Calculated properties

GePO4F [Pnma], evaluated at temperature T = 300 K by DFT (r2SCAN) -> frequency below which phonons contribute 50% of κ_L in 100 nm grains 103 cm⁻¹, frequency below which phonons contribute 90% of κ_L in 100 nm grains 313 cm⁻¹
ZnPdTeO6 [P-31c], at 300 K by DFT (r2SCAN) -> frequency below which phonons contribute 50% of κ_L 72 cm⁻¹, frequency below which phonons contribute 90% of κ_L 202 cm⁻¹
BiSrO2Cl [Cmcm], evaluated at temperature T = 600 K by DFT (r2SCAN) -> lattice contribution to the thermal conductivity along a within one grain of size 100 nm 1.5 W/m·K, lattice thermal conductivity along the b axis within a single 100 nm grain 0.45 W/m·K, single-grain lattice thermal conductivity κ_l (c axis, 100 nm grain) 2.4 W/m·K
InIr2Nb2Sb [I-42d] by DFT (r2SCAN) -> mean on-site interatomic force constant (IFC) for Nb 215 N/m, mean on-site interatomic force constant (IFC) for Ir 250 N/m, mean on-site interatomic force constant (IFC) for In 175 N/m, mean on-site interatomic force constant (IFC) for Sb 217 N/m
Mn2Y2O7 [Fd-3m] by r2SCAN+U -> mean on-site interatomic force constant (IFC) for Y 231 N/m, mean on-site interatomic force constant (IFC) for Mn 409 N/m, mean on-site interatomic force constant (IFC) for O 215 N/m
NbTi7N8 [Fm-3m] by DFT (r2SCAN) -> energy below which phonons contribute half of the electrical resistivity at 77 K 20 meV
microcline (AlKSi3O8), conduction electrons by HSE06 + spin-orbit coupling -> S (900 K, doping 1e+18 cm⁻³) -547 μV K⁻¹, S (900 K, doping 1e+19 cm⁻³) -350 μV K⁻¹, S (900 K, doping 1e+20 cm⁻³) -166 μV K⁻¹
K2CeP2O8 [I41/amd] by hybrid DFT (HSE06) -> high-frequency dielectric constant 2.87, index of refraction 1.69, birefringence magnitude 0.040, normal-incidence reflectivity from ε_∞ 0.066, α_el 19.1 Å³ per formula unit
IrSb3 [Im-3] by DFT (r2SCAN) -> static relative permittivity 25.2
AlKH4P4O14 [P-1] by r2SCAN+rVV10 (remark: without LO-TO splitting) -> highest optical phonon frequency at Γ 2948 cm⁻¹
La2MgO2Se2 [P-4m2] by DFT (r2SCAN) -> elastic stiffness C11 147 GPa, elastic stiffness C12 34.5 GPa, elastic stiffness C13 42.3 GPa, elastic stiffness C33 94.9 GPa, elastic stiffness C44 31.7 GPa, elastic stiffness C66 39.5 GPa
AgC2S2O6F6 [P-1] by r2SCAN+rVV10 -> percentage change in lattice constant a for a volume change of 1% 0.23, percent change in lattice parameter b per 1% change in volume 0.44, % change in c per 1% change in cell volume 0.22
VNaCs2O4 [P21/m], holes by r2SCAN + spin-orbit coupling (remark: The holes are so heavy that they may hop rather than move in bands, which the calculation assumes) -> S (600 K, doping 1e+18 cm⁻³) 870 μV K⁻¹, S (600 K, doping 1e+19 cm⁻³) 672 μV K⁻¹, S (600 K, doping 1e+20 cm⁻³) 473 μV K⁻¹, S (600 K, doping 1e+21 cm⁻³) 275 μV K⁻¹
tetragonal Cr2CuO4 [I41/amd], evaluated at temperature T = 600 K by r2SCAN+U -> frequency below which phonons contribute 50% of κ_L in 100 nm grains 130 cm⁻¹, frequency below which phonons contribute 90% of κ_L in 100 nm grains 362 cm⁻¹
ThRhSb [F-43m], electrons by HSE06 + spin-orbit coupling -> S (900 K, doping 1e+18 cm⁻³) -673 μV K⁻¹, S (900 K, doping 1e+19 cm⁻³) -497 μV K⁻¹, S (900 K, doping 1e+20 cm⁻³) -303 μV K⁻¹, S (900 K, doping 1e+21 cm⁻³) -136 μV K⁻¹
Gd2S3-type Sc2O3 [Pnma] by DFT (r2SCAN) -> highest phonon frequency ω_max 716 cm⁻¹, highest long-wavelength LO phonon frequency ω_LO 716 cm⁻¹, average phonon frequency ⟨ω⟩ 368 cm⁻¹, Debye temperature θ_D from the average phonon frequency 705 K, largest phonon DOS gap 0 cm⁻¹, ZPE 68.4 meV atom⁻¹
MgCN2 [P63/mmc], conduction electrons by r2SCAN + spin-orbit coupling -> S (600 K, doping 1e+18 cm⁻³) -671 μV K⁻¹, S (600 K, doping 1e+19 cm⁻³) -474 μV K⁻¹, S (600 K, doping 1e+20 cm⁻³) -279 μV K⁻¹, S (600 K, doping 1e+21 cm⁻³) -115 μV K⁻¹
RbSbSO4F2 [Pna21] by DFT (r2SCAN) -> Frohlich constant for electrons 15.0, valence-band Fröhlich constant 9.23, average ħω_LO 40 meV
PbBAsO5 [P31] by DFT (r2SCAN) -> powder d_eff 1.10 pm/V, max. d_SHG (all polarizations parallel) 1.56 pm/V, Miller's ratio 0.056 pm/V
ordered Hg0.5Cd0.5S [P-4m2], evaluated at temperature T = 300 K by r2SCAN+rVV10 -> lattice thermal conductivity κ_L in the a direction 1.2 W/m·K, LTC along the b-axis 1.2 W/m·K, κ_lat (c axis) 0.70 W/m·K
orthorhombic CaSiN2 by DFT (r2SCAN) -> rms vibrational amplitude of Ca in the a direction at 298 K 0.104 Å, root mean square displacement (RMSD) of Ca along the crystallographic b axis at 298 K 0.100 Å, square root of the c-axis mean-square displacement (MSD) of Ca at 298 K 0.080 Å, rms vibrational amplitude of Si in the a direction at 298 K 0.059 Å, root mean square displacement (RMSD) of Si along the crystallographic b axis at 298 K 0.058 Å, square root of the c-axis mean-square displacement (MSD) of Si at 298 K 0.055 Å
K2ThTeO6 [Fm-3m] by DFT (r2SCAN) (remark: without LO-TO splitting) -> highest optical phonon frequency at Γ 794 cm⁻¹
Mg2Al4Si5O18 [Cccm] by DFT (r2SCAN) -> average volume per atom 13.4 Å³/atom [lab value: volume = 13.37 Å³/atom (diffraction)]
MgCaB14 [Imma] by DFT (r2SCAN) (remark: without LO-TO splitting) -> highest optical phonon frequency at Γ 1021 cm⁻¹